Calculated properties

Calculations on Al₃GaSbAs₃ (space group R3m, No. 160) with r2SCAN yield a formation energy of -0.47 eV/atom.
With LDA, we obtain for tetragonal strontium hafnate a formation energy of -3.97 eV/atom. Measurements on SrHfO3 (Pnma) find a formation enthalpy of -1784 kJ/mol (298 K, Kubaschewski's thermochemical tables).
Calculations on WCoB (space group Pnma, No. 62) with SevenNet-0 (machine-learned potential) yield a formation energy of -0.52 eV/atom.
With r2SCAN, we obtain for La₄Au₂CuAgAl₁₂ (space group I4mm, No. 107) (remark: doubtful: it includes the strain energy of another functional's geometry) a formation energy of -0.61 eV/atom.
With PBE+D3(BJ), we obtain for ordered W₀.₅Mo₀.₅Se₂ (space group Pmma, No. 51) a formation energy of -0.62 eV/atom.
Calculations on W₃Mn (space group R-3m, No. 166) with LDA yield a formation energy of 0.13 eV/atom.
With MACE-MPA-0 (machine-learned potential), we obtain for Ba3Al3Si2Ge (space group R32) a formation energy of -0.42 eV/atom.
Calculations on zirconium disulfide (space group P2₁/c, No. 14) with PBEsol yield a formation energy of -1.57 eV/atom. Experimentally, ZrS2 (hexagonal, P-3m1) has a formation enthalpy of -577.4 kJ/mol (298 K).
With LDA, we obtain for 3R-tungsten disulfide (remark: doubtful: it includes the strain energy of another functional's geometry) a formation energy of -1.04 eV/atom. Measurements on WS2 (P63/mmc) find a formation enthalpy of -62 kcal/mol (298 K).
With MACE-MPA-0 (machine-learned potential), we obtain for Cd₂SeSO₈ (space group Amm2, No. 38) a formation energy of -1.29 eV/atom.
With SevenNet-0 (machine-learned potential), we obtain for TaNbAl6 (space group C2/m) a formation energy of -0.37 eV/atom.
With PBE, we obtain for NbWS₄ (space group Pm, No. 6) (remark: doubtful: it includes the strain energy of another functional's geometry) a formation energy of -1.00 eV/atom.
With LDA, we obtain for zinc-blende CuCl (space group F-43m) (remark: doubtful: it includes the strain energy of another functional's geometry) a formation energy of -0.54 eV/atom. In experiments on it, the formation enthalpy is -137.2 kJ/mol (nantokite, 298 K).
Calculations on CoFe (space group Imma) with LDA (remark: doubtful: it includes the strain energy of another functional's geometry) yield a formation energy of 0.04 eV/atom.
Calculations on TiZr₂NbO₈ (space group Pmmm, No. 47) with rSCAN (remark: doubtful: it includes the strain energy of another functional's geometry) yield a formation energy of -3.38 eV/atom.
Calculations on a 2D sheet of HfTiGe₂Te₈ (space group Cm, No. 8) (layer count 1) with rVV10 yield a formation energy of -0.26 eV/atom.
With PBE, we obtain for AlIn₂P₂As (space group Cm, No. 8) a formation energy of -0.36 eV/atom.
With LDA, we obtain for NbS₂Cl₂ (space group C2/m, No. 12) (remark: doubtful: it includes the strain energy of another functional's geometry) a formation energy of -1.27 eV/atom.
Calculations on CsRbW₄O₁₂ (space group F-43m, No. 216) with r2SCAN (remark: doubtful: it includes the strain energy of another functional's geometry) yield a formation energy of -2.33 eV/atom.
Calculations on K2PtCl6-type rubidium hexachlorozirconate with SCAN (remark: doubtful: it includes the strain energy of another functional's geometry) yield a formation energy of -2.28 eV/atom.
Calculations on CsGaS2-mC16 (space group C2/c) with rSCAN (remark: doubtful: it includes the strain energy of another functional's geometry) yield a formation energy of -1.24 eV/atom.
With MACE-MPA-0 (machine-learned potential), we obtain for YSc5N6 (space group C2/m) a formation energy of -1.89 eV/atom.
With MACE-MPA-0 (machine-learned potential), we obtain for FeNi₂ (space group Pmmm, No. 47) a formation energy of -0.05 eV/atom.
With PBEsol, we obtain for Na₂TaNbO₆ (space group R3, No. 146) a formation energy of -2.67 eV/atom.
Calculations on Ir3TeSe5 (space group Cm) with r2SCAN yield a formation energy of -0.39 eV/atom.
Calculations on HfScW₂VMo (space group Cm, No. 8) with r2SCAN yield a formation energy of -0.03 eV/atom.
Calculations on Co₂Ir₇Ag₂Cu (space group Pm, No. 6) with r2SCAN (remark: doubtful: it includes the strain energy of another functional's geometry) yield a formation energy of 0.18 eV/atom.
With MACE-MPA-0 (machine-learned potential), we obtain for a 2D sheet of CdI2-type iron(II) iodide (layer count 1) (remark: not the ground state; doubtful: it includes the strain energy of another functional's geometry) a formation energy of -0.20 eV/atom.
Calculations on ordered Sc₀.₆In₀.₄N (space group C2/m, No. 12) with PBEsol (remark: doubtful: it includes the strain energy of another functional's geometry) yield a formation energy of -1.16 eV/atom.
Calculations on ordered Sn₁.₅Si₃.₅C (space group Cm, No. 8) with PET-OMat-S (machine-learned potential) yield a formation energy of 0.36 eV/atom.
Calculations on CsHgSbS3 (space group Cmc21) with PET-OMat-S (machine-learned potential) yield a formation energy of -0.50 eV/atom.
Calculations on HfSTe (space group P3m1) with LDA (remark: doubtful: it includes the strain energy of another functional's geometry) yield a formation energy of -1.24 eV/atom.